Simulation summary

According to r2SCAN meta-GGA, Pb₃GeS₄ (P-1, No. 2) has a crystallographic density Dx of 6.62 g/cm^3, a decomposition energy (negative if stable) of 44 meV atom⁻¹ and an E_coh of 3.56 eV/atom.
According to r²SCAN+rVV10, Li₃Ca₂Cl₇ (P-1, No. 2) has a cell volume per atom of 22.6 Å^3/atom.
According to phonons alone in r²SCAN, at 300 K, RhIrB₂ (P-6m2, No. 187) has a r2SCAN electron mean free path at 300 K of 27.4 nm.
At the r2SCAN meta-GGA level, Li15Cu8Sb6 (R-3m) shows a formation energy from the elements of -0.39 eV/atom.
At the a learned potential, quasi-harmonic to first order, on a structure that the potential relaxed and DFT didn't level, LuYSnC (P6₃mc, No. 186) shows an axial thermal expansivity (1/c)(dc/dT) at 300 K from an ML potential of 5.9 ppm/°C.
According to r2SCAN meta-GGA, Mg₄Pt₃Sb₄ (P-43m, No. 215) has a cell volume per atom of 22.3 Å^3/atom.
According to HSE06 hybrid DFT, CaLa₂O₄ (Fd-3m, No. 227) has a calculated smallest direct gap of 5.35 eV.
At the DD-r²SCANH with spin-orbit coupling level, InBO₂ (R-3c, No. 167) shows an offset of the lowest direct gap above the band gap computed with DD-r²SCANH of 0.13 eV.
At the r2SCAN meta-GGA level, Fe₃Pd (Fm-3m, No. 225) shows a cell volume per atom of 12.9 Å^3/atom. When Fe3Pd (Pm-3m) is measured, the volume is 13.91 Å³/atom (diffraction).
At the r2SCAN meta-GGA level, CaZn₂Al₂ (I4/mmm, No. 139) shows a flat-surface solar absorptance of 37 %, a LSPR quality factor −ε′/ε″ (λ = 633 nm) of 0.00, an optical reflectance for 633 nm light of 54 %, a light transmittance τv of a layer of thickness 10 nm under daylight illumination of 18 %, a 633 nm reflectivity contrast between light polarizations of 8 points and a middle principal plasma frequency normalised by the highest of 1.
At the r²SCAN+rVV10 level, SrNiSb (P-6m2, No. 187) shows a net spin moment of 0.00 Bohr magnetons per atom.
At the r2SCAN meta-GGA level, KB4O6F (R3) shows a cell volume per atom of 16.7 Å^3/atom.
At the r²SCAN+rVV10 level, CaGe₃Te₄ (R3m, No. 160) shows a calculated bandgap of 0.91 eV.
At the r2SCAN meta-GGA level, LiSn2 (P4/mmm) shows a formation energy from the elements of -0.19 eV/atom.
At the the Bethe-Salpeter equation for an X-ray absorption spectrum (on r²SCAN's bands) level, Li₂(BH₄)Cl (I4₁/a, No. 88) shows a BSE absorption cross-section at the first Li K-edge peak of 20.3 Mb.
According to r2SCAN meta-GGA, ScAg₂ (I4/mmm, No. 139) has a minimum eigenvalue of the electron-phonon resistivity tensor ρe-ph at 300 K of 8.99 μΩ cm, a maximum-to-minimum directional resistivity ratio of 1.10, a phonon-limited resistivity at 77 K from the Ziman formula (r2SCAN) of 1.57 μΩ cm, a temperature coefficient of resistivity (TCR) due to electron-phonon scattering at 300 K, calculated with r2SCAN of 0.36 % per K, a τ_Drude (300 K, r2SCAN) of 26.9 fs and a r2SCAN plasma frequency of 4.43 eV.